Calculated properties

- orthorhombic FeSi2Sn [Cmcm]: r²SCAN-L density of states within about 0.2 eV of the Fermi energy 0.414 states/eV per atom
- BaSrRhGe [R3m]: DFT (r2SCAN) calculated bandgap 0.0 eV
- tetragonal CaCo2Sn2 [I4/mmm]: DFT (r2SCAN) atomic volume 20 Å3/atom
- monoclinic Al2Sn4Sr3 [C2/m]: BEEF-vdW (remark: doubtful: it includes the strain energy of another functional's geometry) ΔEf -0.4 eV per atom
- LuAuSi [P-6m2], +2.25% uniaxial strain along [0001], other dimensions held: MS0 density of states within about 0.2 eV of the Fermi energy 0.226 states/eV per atom, energy difference ΔE with respect to the unstrained lattice 1.682 meV per atom, uniaxial stress (tension positive) 2.148 GPa
- cubic O2Sc [Fm-3m]: DFT (LDA) ΔEf -3.0 eV per atom
- cubic CoRu2Si [F-43m]: DFT (r2SCAN) (remark: doubtful: the cell is unstable against strain in DFT) bulk modulus K 233 GPa
- orthorhombic AlNi6Ti5 [Immm]: HSE12 calculated bandgap 0.0 eV
- PtNiCu2Al6 [P3m1]: DFT (r2SCAN) ΔEf -0.6 eV per atom
- trigonal Cl6CuNiRb2 [P-3m1]: r²SCAN+rVV10 density of states within about 0.2 eV of the Fermi energy 0.469 states/eV per atom, spin polarization ratio near the Fermi energy -99.99 %, maximum spin magnetic moment on a single atom 1.578 μ_B
- monoclinic AlGe2O7Sc [C2]: MACE-MPA-0+D3(BJ) (machine-learned potential) polycrystalline shear modulus in the Voigt-Reuss-Hill approximation 44.60 GPa, Young's modulus (Voigt–Reuss–Hill average) 122.1 GPa, Poisson's ratio νH in the Hill approximation 0.369, isotropic aggregate VP 7.046 km s⁻¹, speed of sound (shear waves, polycrystal) 3.213 km s⁻¹, Debye temperature from elastic wave velocities 477.6 K
- monoclinic C22H14N2 [P21/c], pressure: 2 GPa: HSE06+D3(BJ) calculated minimum vertical band gap 2.726 eV
- tetragonal Co2FePd [P4/mmm]: DFT (r2SCAN) (remark: doubtful: it includes the strain energy of another functional's geometry) ΔEf 0.0 eV per atom
- trigonal BaBi2Zn2 [P-3m1]: DFT (PBEsol) lowest zone-center optical phonon frequency (negative if imaginary) 25.79 cm^-1
- tetragonal AgCa2CuNiO2S2 [I-4m2]: PET-OMat-S (machine-learned potential) (remark: without LO-TO splitting) highest phonon wavenumber at q = 0 (without LO–TO splitting) 590 cm^-1
- trigonal As2Ga2InP [P3m1]: hybrid DFT (HSE06) calculated bandgap 1.0 eV
- body-centered cubic Sr, under biaxial strain of +0.75% in the (111) plane: DFT (r2SCAN) atomic volume 56 Å3/atom [observed: unstrained Sr (Fm-3m): volume = 56.32 Å³/atom (diffraction)]
- trigonal Be3S4Te2Zn3 [P3m1]: DFT (LDA) calculated minimum vertical band gap 1.276 eV
- CdIn2GeSb4 [I-42m]: DFT (r2SCAN) atomic volume 33 Å3/atom
- SbGaCl6 [R-3]: DFT (PBEsol) calculated minimum vertical band gap 2.201 eV
- tetragonal GeHfNi4Zn2 [P4/mmm]: optB88-vdW ΔEf -0.3 eV per atom
- monoclinic Co4PdPt [Cm]: EAM (force field) bulk modulus K 199 GPa
- monoclinic AsIn3PSb [Pm], under biaxial strain of -1% in the (001) plane: DFT (r2SCAN) longest center-to-vertex distance in the As coordination polyhedron 2.674 Å, εzz (z normal to the (001) plane) 0.589 %
- rhombohedral Ga3MgMn4 [R-3m]: DFT (r2SCAN) calculated bandgap 0.0 eV
- monoclinic Ba5C6Y [C2/m]: DFT (PBEsol) minimum first-shell coordination distance d_min of Ba 2.773 Å
- hexagonal Ag3Al2Sr [P6/mmm], uniaxially strained by +1.5% along [0001]: DFT (PBEsol) density of states within about 0.2 eV of the Fermi energy 0.469 states/eV per atom, energy difference ΔE with respect to the unstrained lattice 1.656 meV per atom, uniaxial stress (tension positive) 1.631 GPa
- MoRuCo [P63/mmc]: DFT (LDA) (remark: doubtful: the average over energy may be far from the value at the Fermi level itself, and can even change the other way) density of states within about 0.2 eV of the Fermi energy 0.661 states/eV per atom
- NpRh2Ge2 [I4/mmm], +0.5% biaxial strain in the (110) plane: CHGNet 0.3.0 (machine-learned potential) energy difference ΔE with respect to the unstrained lattice 0.393 meV per atom, mean in-plane stress (negative in compression) 0.685 GPa
- Au2SnSb [Pmc21]: DFT (PBEsol) cell length a 3.900 Å, lattice parameter b 4.125 Å, c-axis length 10.82 Å, crystallographic density Dx 12.10 g/cm³, mean NN distance 2.808 Å
- monoclinic PdSi2Zr2 [C2/m]: DFT (PBEsol) atomic volume 17 Å3/atom
- trigonal In3Pd2 [P-3m1]: hybrid DFT (HSE06) (remark: doubtful: it includes the strain energy of another functional's geometry) ΔEf -0.7 eV per atom [observed: formation enthalpy = -276.2 kJ/mol, or -0.5726 eV/atom (powder, 320 K, liquid-tin solution calorimetry)]
- BaIr [R-3m]: hybrid DFT (HSE06) (remark: doubtful: it includes the strain energy of another functional's geometry) ΔEf -0.2 eV per atom